Computed values

SevenNet-l3i5+D3(BJ) (machine-learned potential) predicts that a substitutional Sb impurity at the Ge site in Ge1 O8 Si2 Sn1 (#65) (1 in every 4 substituted) has an energy of substitution of 1.73 eV.
PBE predicts that Al1 Cu1 Hf2 O6 (#146) has an average volume per atom of 11.3 A^3/atom.
PET-OMat-S (machine-learned potential) predicts that InPb4Te5 (I4/mmm) has an enthalpy of formation of -0.38 eV atom⁻¹.
r²SCAN+rVV10 predicts that Bi substituting for Te (site 3 of 3) in MoTaSTe3 (P3m1) (8.33% Bi) (remark: doubtful) has an electronic density of states near the Fermi level (within about 0.4 eV) of 0.520 states/eV per atom.
PBE predicts that a neutral Si vacancy (site 1 of 2) in GeSi5N8 (I-4) (28-atom cell) has a total magnetic moment per cell of 4 Bohr magnetons and a max. atomic spin moment m_s of 0.481 Bohr magnetons.
PBEsol predicts that the Heusler MnRh2Ge(110) surface (#225) (6.4 Å thick film) has an electronic density of states near the Fermi level (within about 0.2 eV) of 0.763 states/eV per atom, a spin polarization near the Fermi level of 24.62 % and a max. atomic spin moment m_s of 3.831 Bohr magnetons.
r²SCAN predicts that a substitutional Se impurity at the Te site in BeTe (beryllium telluride) (#216) (1 in every 16 substituted) has an energy of substitution of -0.72 eV.
PBEsol predicts that the 4H-germanium(0001) surface (20.0 Å thick hydrogen-passivated film) has a vacuum work function of 4.28 eV.
HSE06@PBE predicts that gamma-gallium(II) selenide (#160) has a theoretical electronic band gap of 1.40 eV. As measured, it has a band gap of 2.0 eV.
PBEsol predicts that the (110) surface of Ti4CN3 (P4/mmm) (4.2 Å film) has a mean NN distance of 2.044 Å, a film thickness measured between the outermost atomic centers of 2.281 Å and a minimum interatomic distance of 2.009 Å.
r²SCAN gives Ge1 Hf2 (#140) an electronic density of states near the Fermi level (within about 0.4 eV) of 0.379 states/eV per atom.
HSE06@PBE gives the Be1 O2 Zn1(110) surface (#122) (9.1 Å thick film) a theoretical electronic band gap of 4.44 eV.